Calculated properties

DFT-PBEsol run on Fe6CoPt2Ni(110) surface in No. 99, film 5.8 angstroms in thickness (remark: doubtful) finished: degree of spin polarisation around E_F = -57.91 %
PET-OMat-S (machine-learned potential) run on Ir3Cu4Al3 in P2/m finished: bulk modulus B = 151 GPa
DFT-HSE06 run on rubidium difluoroiodate (RbIO2F2) in No. 29, (100) slab, film 4.2 angstroms in thickness finished: VBM depth below vacuum = 7.78 eV
HSEsol run on TaFeGe in P63mc finished: density of states within about 0.2 eV of the Fermi energy = 0.303 states/eV per atom, degree of spin polarisation around E_F = -18.23 %, maximum atom-resolved spin moment = 2.434 μB
GAM run on Pd3AuZn4 in No. 123, Cu incorporated on the Au sublattice (Cu_Au), 1 out of 4 (remark: doubtful: it includes the strain energy of another functional's geometry) finished: substitution energy E_sub = 0.21 eV
PET-MAD-S 1.6 (machine-learned potential) run on Ca3PbH2 in No. 63 finished: volume = 22.3 Å³/atom; vs experiment: volume = 22.45 Å³/atom (296 K, diffraction)
DFT-HSE06 run on GdNi4As2 in P42/mnm finished: density of states within about 0.4 eV of the Fermi energy = 0.448 states/eV per atom, degree of spin polarisation around E_F = -24.63 %, maximum atom-resolved spin moment = 7.087 μB
DFT-PBEsol run on VTaNbC3 in No. 156 finished: density of states within about 0.4 eV of the Fermi energy = 0.411 states/eV per atom, G_H = 218.3 GPa, polycrystalline Young's modulus (Hill) = 535.1 GPa, second-order elastic constant C11 = 602.2 GPa, second-order elastic constant C12 = 173.6 GPa, second-order elastic constant C13 = 201.6 GPa
DFT (LDA) run on CaNiSi3(100) surface in No. 107, film 6.1 angstroms in thickness finished: density of states within about 0.2 eV of the Fermi energy = 0.532 states/eV per atom
DFT-r2SCAN run on BaMnIrAs2(100) surface in No. 119, film 3.9 angstroms in thickness (remark: not the ground state) finished: average nearest-neighbour interatomic distance = 2.580 Å, film thickness t from the outermost nuclear positions = 4.835 Å, minimum nearest-neighbour distance = 2.338 Å
N12 run on CuInHf2O6 in R3, neutral Hf interstitial, 70-atom cell, from the pure elements (remark: doubtful: it includes the strain energy of another functional's geometry) finished: formation energy = 0.43 eV
r2SCAN+D3(BJ) run on BiRhBr6, neutral vacant Rh site (Va_Rh) in a sheet, calculated in a cell of 32 atoms finished: total magnetic moment per cell = 3 μB, maximum atom-resolved spin moment = 0.230 μB
DFT-PBEsol run on Ag2AlGaCl2Br6 in No. 1 finished: ΔE_f = -0.94 eV per atom
HSE12 run on Na3ScBr6(0001) surface in No. 163, film 12.9 angstroms in thickness finished: calculated energy band gap = 5.43 eV
DFT-PBEsol run on BaSr3Pt4In8 in Cm finished: calculated energy band gap = 0.00 eV
DFT-HSE06 run on Rh5In6(001) surface in No. 71, film 20.3 angstroms in thickness (remark: doubtful: it includes the strain energy of another functional's geometry) finished: specific surface energy = 1.17 J/m^2
r2SCAN+D3(BJ)-ATM run on Sr2SbSnAs in No. 2, Ge incorporated on the As sublattice (Ge_As), 1 out of 6 finished: total magnetic moment per cell = 1 μB, maximum atom-resolved spin moment = 0.206 μB
mBEEF run on TaMoN2 in P-3m1 (remark: doubtful: it includes the strain energy of another functional's geometry) finished: ΔE_f = -0.63 eV per atom
DFT-r2SCAN run on Mg4P6N12S in No. 217, Sb incorporated on the Mg sublattice (Sb_Mg), 1 out of 8 finished: lattice parameter along the a axis = 8.328 Å, ⟨d_NN⟩ (dopant site, 3-fold coordination) = 2.416 Å, ΔV_atom/V_atom = 1.558 %
DFT-HSE06 run on Ba3CaZn2N2Sb2 in No. 6 finished: ΔE_f = -0.80 eV per atom
r2SCAN+SOC run on Ti2MoNi in No. 123 finished: density of states within about 0.4 eV of the Fermi energy = 0.870 states/eV per atom
HSE06+D3(BJ) run on scandium(I) chloride (ScCl) in No. 166, sheet, thickness 1 layer finished: workfunction = 4.31 eV
MS1 run on CaCuBN in No. 129, neutral vacant B site (Va_B), 32-atom supercell, referenced to the pure elements (remark: doubtful: it includes the strain energy of another functional's geometry) finished: formation energy = 2.44 eV
BEEF-vdW run on theta-manganese mononitride, Zn incorporated on the Mn sublattice (Zn_Mn), 1 out of 16 finished: density of states within about 0.4 eV of the Fermi energy = 0.398 states/eV per atom, degree of spin polarisation around E_F = 1.48 %, total magnetic moment per cell = 4.207 μB, maximum atom-resolved spin moment = 3.297 μB
optB88-vdW run on Sc3Rh2In4 in P-6 finished: density of states within about 0.4 eV of the Fermi energy = 0.566 states/eV per atom
DFT-PBEsol run on TiRhCuSn in No. 216 (remark: doubtful: the gap is so narrow that the bands may be crossed or inverted) finished: calculated energy band gap = 0.02 eV
DFT-HSE06 run on Zr3NbCu2 in No. 123, neutral vacant Cu site (Va_Cu), 24-atom supercell, referenced to the pure elements (remark: doubtful: it includes the strain energy of another functional's geometry) finished: formation energy = 1.29 eV
DFT-PBEsol run on YbBi2O4I in No. 123, neutral Bi-on-I antisite (Bi_I), 32-atom supercell, referenced to the pure elements finished: formation energy = 2.69 eV
PET-OMat-S (machine-learned potential) run on PrGeSi in No. 74 finished: volume = 22.4 Å³/atom
MACE-MPA-0 (machine-learned potential) run on TiHf4NbC6 in No. 156, vanadium incorporated on the Hf sublattice (site 1 of 4), 1 out of 16 finished: substitution energy E_sub = 1.80 eV
WC run on CaBi2O4(001) surface in No. 12, film 18.3 angstroms in thickness finished: E_vac − E_CBM = 3.53 eV
MS-PBEl run on WPd3(100) surface in No. 59, film 6.8 angstroms in thickness finished: density of states within about 0.2 eV of the Fermi energy = 0.882 states/eV per atom